Calculated properties

Task: estimate the PBE result for LiCuHf2Se5 (Cmcm) (remark: doubtful).
Answer: harmonic mean of the directional hole effective masses 0.403 m_0

Q: What does vdW-DF2 give for the (010) CdSb-type zinc monoarsenide surface (t_film = 11.0 Å)?
A: The ionization potential (IP) is 4.98 eV.

Q: What does PBE+D3(BJ) give for a two-dimensional crystal of Sn2PtS4Se2 (C2/m) (thickness 1 layer)?
A: The ionization potential (IP) is 6.21 eV.

Task: estimate the HSE06@PBE result for the (010) Cd2HgS2Se surface (Cm) (t_film = 4.1 Å).
Answer: calculated energy gap 2.59 eV

Task: estimate the PBEsol result for wurtzite SiGe (P63mc).
Answer: atomic volume 21.2 Å³/atom

Task: estimate the LDA result for a two-dimensional crystal of CdCl2-type cobaltous chloride (thickness 1 layer).
Answer: E_vac − EF 5.82 eV

Task: estimate the PBE+D3(BJ) result for nickel monoselenide (P4/nmm).
Answer: length of lattice vector a 3.592 Å, cell parameter along the c axis 5.161 Å, volumetric mass density 6.866 g/cm3, mean nearest-neighbour distance 2.356 Å and mean layer spacing 5.161 Å
Experiment gives NiSe (phase not stated) a density of 7.2 g/cm³ (300 K).

Task: estimate the PBE result for the (110) K2TlIn surface (F-43m) (t_film = 5.8 Å).
Answer: mean nearest-neighbour distance 3.202 Å, z_max − z_min of the slab's atomic positions 4.548 Å and shortest interatomic distance d_min 2.920 Å

Task: estimate the MACE-MPA-0 (machine-learned potential) result for YSc3InN5 (Imm2).
Answer: wavenumber of the lowest-lying optical phonon at the Brillouin zone centre (negative if imaginary) 109.5 cm⁻¹

Q: What does PBE give for a gallium-for-tin substitution (Ga_Sn) (next to 6 Se) in a sheet of ordered SnSe1.5S0.5 (1 in every 12 substituted)?
A: The length of lattice vector a is 7.596 Å, the distance between the outermost atomic planes is 3.242 Å, the mean dopant-site bond length (CN = 6) is 2.644 Å and the relative variation of the area per atom is -1.422 %.

Q: What does MACE-MPA-0 (machine-learned potential) give for Cu2CdSnO4 (C2/m)?
A: The wavenumber of the lowest-lying optical phonon at the Brillouin zone centre (negative if imaginary) is 65.78 cm⁻¹.

Q: What does PBEsol give for the (11-20) ordered Cd0.5Zn0.5S surface (P3m1) (t_film = 7.9 Å)?
A: The ionization potential (IP) is 6.13 eV.

Task: estimate the PBE result for the (11-20) PtCoOSe surface (R3m) (t_film = 7.9 Å).
Answer: E_vac − EF 4.94 eV

Q: What does PBE+D3(BJ) give for a two-dimensional crystal of CdBrI (P3m1) (2 monolayers) (remark: doubtful)?
A: The electron affinity (EA) is 4.29 eV.

Task: estimate the PBEsol result for the (11-20) A-type yttrium sesquioxide surface (t_film = 7.3 Å).
Answer: calculated energy gap 2.83 eV
In experiments on bulk Y2O3 (Ia-3), the band gap is 5.6 eV (approximate).

Q: What does MACE-MPA-0 (machine-learned potential) give for ZrO2 (Pca21)?
A: The atomic volume is 11.8 Å³/atom.
When it is measured, the volume is 11.28 Å³/atom (diffraction).

Q: What does PBEsol give for Sr3Li (Fm-3m)?
A: The volumetric mass density is 2.459 g/cm3, the mean nearest-neighbour distance is 3.897 Å, the length of lattice vector a is 8.999 Å, the mean separation ⟨d⟩ between strontium and its 8 closest neighbors is 3.897 Å and the mean separation ⟨d⟩ between lithium and its 8 closest neighbors is 3.897 Å.

Q: What does optB88-vdW give for a neutral tellurium-on-tungsten antisite (Te_W) (next to 6 Se) in ordered TaWSe2.5Te1.5 (P3m1) (simulation box of 36 atoms)?
A: The density of electronic states g(E) within roughly 0.4 eV on either side of the Fermi level is 0.428 states/eV per atom.

Task: estimate the HSE06@PBE result for a two-dimensional crystal of ordered Na0.5Li0.5NbBr6 (Pc) (thickness 1 layer).
Answer: ionization potential (IP) 7.45 eV

Task: estimate the r2SCAN result for the (110) ordered Sc0.8In0.2N surface (I4/mmm) (t_film = 6.8 Å).
Answer: surface energy 1.26 J/m^2

Q: What does PET-OMat-S (machine-learned potential) give for α-arsenic?
A: The atomic volume is 22.6 Å³/atom.
Experimentally, it has a volume of 21.52 Å³/atom (299 K, diffraction).

Q: What does PBE give for the (11-20) ordered AlP0.5As0.5 surface (R3m) (t_film = 9.9 Å)?
A: The calculated minimum direct energy gap is 1.299 eV.

Task: estimate the PBE result for rock salt yttrium(III) nitride (Fm-3m).
Answer: length of lattice vector a 4.904 Å
Measurements on it find a = 4.877 Å (NaCl type, 296 K).

Q: What does rSCAN give for the (0001) surface of C40 NbSi2 (P6222) (10.9 Å film)?
A: The density of electronic states g(E) within roughly 0.2 eV on either side of the Fermi level is 0.701 states/eV per atom.